Simulation summary

Crystal; Space group; System; Theory; Result; experiment
YWC2; Pnma; (103) surface; DFT-r2SCAN; surface formation energy 2.0 J m⁻²; -
TlPF6; Pa-3, #205; -; r²SCAN+rVV10; "calculated density 5.13 g/cm^3; energy relative to the most stable decomposition products -141 meV/atom; cohesive energy per atom 4.11 eV/atom"; TlPF6 (cubic, Fm-3m): density = 4.6 g/cm³
ruthenium titanium silicide Ru2TiSi; Fm-3m, #225; -; perturbation theory (r²SCAN); ε_∞ (AMSET input) 25.7; -
Zn3TeO6; Ia-3, #206; -; DFT-r2SCAN; magnetic moment 0.0 μB per atom; -
TlHg3Cd3SnAs3Se12; R3, #146; -; r²SCAN+rVV10; volume per atom 29 Å³/atom; -
Sr3HgHf2Zr2O12; P1, #1; -; DFT-r2SCAN; volume per atom 14 Å³/atom; -
lanthanum neodymium aluminum oxide LaNdAl2O6; R32, #155; -; DFT-HSE06; heat of formation -3.4 eV/atom; -
SnSbSe3; P-3m1, #164; -; DFT-r2SCAN; "calculated density 5.68 g/cm^3; energy relative to the most stable decomposition products 38 meV/atom; cohesive energy per atom 3.00 eV/atom; electronic density of states at the Fermi level N(E_F) 0.10 per eV per atom"; -
half-Heusler ZrRuTe; -; -; r²SCAN+rVV10; heat of formation -0.8 eV/atom; -
TlGaAl2As4; P-421m; -; DFT-HSE06; computed energy band gap 1.0 eV; -
alpha-MoO3; Pnma, #62; -; r²SCAN+D4; magnetic moment 0.0 μB per atom; -
TaBO4; I41/amd; temperature: 300, mass of: Ta, mass: 92.9; Boltzmann equation in r²SCAN, with Ta's mass set to 92.9; "Tr(κ_ph)/3 at room temperature from the phonon Boltzmann equation at the r2SCAN level, with one atomic species assigned a different mass 47.38 W m-1 K-1; phonon thermal conductivity κ_ph in the highest-κ direction at room temperature, from the Boltzmann equation with r2SCAN and a modified mass for one element 55.45 W m-1 K-1; r2SCAN BTE phonon thermal conductivity κ_ph in the direction of poorest heat conduction at room temperature, with one element assigned a different mass 43.34 W m-1 K-1; ratio of maximum to minimum directional lattice thermal conductivity at room temperature from the Boltzmann transport equation with r2SCAN and an altered atomic mass for one element 1.28; orientationally averaged lattice thermal conductivity κ_l at room temperature with monoisotopic elements and mass substitution on one species (Peierls–Boltzmann equation, r2SCAN) 47.59 W m-1 K-1; average phonon linewidth-to-frequency ratio at room temperature from the r2SCAN Boltzmann transport equation with the mass of one element modified 0.60 %"; -
radium indium telluride RaIn4Te7; Pc, #7; temperature: 300; DFT-r2SCAN; "max. principal κ_L (300 K, BTE, r2SCAN) 0.28 W m-1 K-1; average LTC at room temperature excluding isotope scattering, from r2SCAN Boltzmann transport calculations 0.23 W m-1 K-1; four-phonon (4ph) share of scattering among the phonons responsible for heat transport at room temperature from the Peierls–Boltzmann equation in r2SCAN 19.2 %; phonon mean-free-path at a normalised accumulated thermal conductivity of 0.5 at room temperature (Peierls–Boltzmann equation, r²SCAN) 7.0 nm; κ_L along a at room temperature (BTE, r2SCAN) 0.27 W m-1 K-1; κ_L along b at room temperature (r2SCAN, phonon BTE) 0.20 W m-1 K-1"; -
B4O3N2; P2_1/m, #11; -; DFT-HSE06; computed energy band gap 6.3 eV; -
Ca2Hf2ON3; R-3m, #166; -; DFT-r2SCAN; heat of formation -2.1 eV/atom; -
Fe2CoAs2P4; P-1, #2; -; DFT-r2SCAN; energy relative to the most stable decomposition products 49 meV/atom; -
thallium molybdenum sulfide TlMoS2; P6_3/mmc, #194; start: r²SCAN; G0W0 from r²SCAN; "G0W0 electron lifetime at 2 eV 3.6 fs; G₀W₀ IMFP for 2 eV electrons 1.5 nm; G0W0 quasiparticle lifetime of holes 2 eV below the Fermi level 10.2 fs; inelastic mean free path (IMFP) of 2 eV holes from G₀W₀ 2.9 nm; G₀W₀ IMFP for 5 eV electrons 1.8 nm"; -
Lu3GeS2; Immm; (010) surface; DFT-r2SCAN; work function φ 2.9 eV; -
HfZnAl2; P4/mmm; -; DFT-PBEsol; heat of formation -0.4 eV/atom; -
zinc aluminum bismuth telluride ZnAlBiTe; R3m, #160; -; evGW0; computed energy band gap 1.3 eV; -
GeTe; P2_13, #198; -; r²SCAN+rVV10; volume per atom 26 Å³/atom; GeTe (Fm-3m): volume = 26.81 Å³/atom (diffraction)
cadmium telluride CdTe3; Cc, #9; temperature: 600, bands: hse06, carriers: holes, doping: 19; strained cells' stresses (r²SCAN+rVV10); longitudinal modulus used as AMSET input 45 GPa; -
cesium niobium tungsten selenide CsNbW2Se6; P-62m, #189; -; r²SCAN+rVV10; heat of formation -0.9 eV/atom; -
Ac4Ge3; I-43d; -; DFT-r2SCAN; magnetic moment 0.0 μB per atom; -
orthorhombic Mo2C; -; -; DFT-r2SCAN; magnetic moment 0.0 μB per atom; -
lead tin oxide PbSn3O8; R-3, #148; -; r²SCAN+rVV10; bulk modulus B_0 215 GPa; -
Sr2Ir intermetallic; Fm-3m, #225; spin-orbit: if heavy; Eliashberg theory (on r²SCAN's linear response, with PBEsol's spin-orbit correction); "superconducting T_c within the isotropic approximation to Eliashberg theory 0.3 K; anisotropic Eliashberg Tc with the r2SCAN functional (incl. SOC correction, if any) 0.4 K; electron-phonon coupling constant λ 0.45; r2SCAN logarithmically averaged phonon energy ħω_log, with the spin-orbit coupling correction if any 7.8 meV; Sommerfeld constant from r2SCAN with any spin-orbit coupling correction included 11.30 mJ/(mol K²); clean-limit λ_L (r2SCAN, SOC-corrected where applicable) 71 nm"; -
yttrium carbide Y4C3; I-43d, #220; start: r²SCAN; G0W0 from r²SCAN; "smallest vertical quasi-particle gap at the G₀W₀ level with an r²SCAN reference 1.02 eV; offset of the smallest direct gap above the band gap in G0W0 starting from r2SCAN 0.00 eV"; -
phenakite-type BeP2N4; -; -; DFT-r2SCAN; magnetic moment 0.0 μB per atom; -
Ca3Mg6Si5; P63/m; carriers: holes, per-atom: 0.05; DFT-r2SCAN; "superconducting T_c at 0.05 holes/atom (r2SCAN) 1.1 K; r2SCAN superconducting transition temperature from anisotropic theory with 0.05 holes per atom 1.4 K; λ (r2SCAN, 0.05 holes/atom) 0.43; logarithmic average frequency of the Eliashberg function α²F(ω) from r2SCAN with 0.05 doped holes per atom 17.5 meV"; -
cadmium gallium fluoride Cd2GaF7; Pnma, #62; -; G0W0 with the Bethe-Salpeter equation (from r²SCAN); "computed G0W0+BSE optical gap 6.49 eV; energy of the lowest-lying direct excitonic state at the G₀W₀+BSE level 6.56 eV; computed electron–hole binding energy counted in the optical gap E_opt 0.93 eV"; -
zirconium silicide Zr3Si2; P4/mbm, #127; spin-orbit: if heavy; DFT-r2SCAN; electrical resistivity of a square nanowire 8 nm wide at room temperature (r2SCAN, with any SOC correction) 45.2 μΩ-cm; -